DFT results

[PBEsol] Na2TlHf6N9 (P-31m, trigonal): bulk modulus = 139 GPa
[r2SCAN+U] FeAl(PO4)2 (C2, monoclinic): bulk modulus = 11 GPa
[r2SCAN] CsRu2P2 (I4/mmm): bulk modulus = 58 GPa
[r2SCAN+rVV10] LiTlCd2Se4 (I-42m, tetragonal): bulk modulus = 41 GPa
[r2SCAN] Mg2PtGa3 (Cmcm): bulk modulus = 94 GPa
[r2SCAN] RhSnF7 (Imma, orthorhombic): bulk modulus = 30 GPa
[r2SCAN] Ta4SiTe4 (Pbam, orthorhombic): bulk modulus = 21 GPa
[r2SCAN] La2AlRhO6 (P21/c, monoclinic): bulk modulus = 190 GPa
[r2SCAN] NaGaSi (P4/nmm, tetragonal): bulk modulus = 41 GPa
[r2SCAN] Zr3Co4Al8 (Fm-3m): bulk modulus = 144 GPa
[r2SCAN] CoZr2N2Se2 (R-3m, rhombohedral): bulk modulus = 132 GPa
[r2SCAN] tribasic magnesium phosphate (Mg3(PO4)2) (P21/c, monoclinic): bulk modulus = 88 GPa; vs measured: Mg3(PO4)2 (chopinite (Mg-sarcopside), Mg3(PO4)2-II, P21/c): bulk modulus 81.6 GPa (powder, 300 K, synchrotron energy-dispersive XRD)
[r2SCAN] BeAl2SnN4 (Pmc21, orthorhombic): bulk modulus = 188 GPa
[r2SCAN] Cu3Sn4 (C2/m, monoclinic): bulk modulus = 80 GPa
[r2SCAN] MnNiP (Pnma, orthorhombic): bulk modulus = 138 GPa
[r2SCAN] Yb2ScTaO6 (R3): bulk modulus = 166 GPa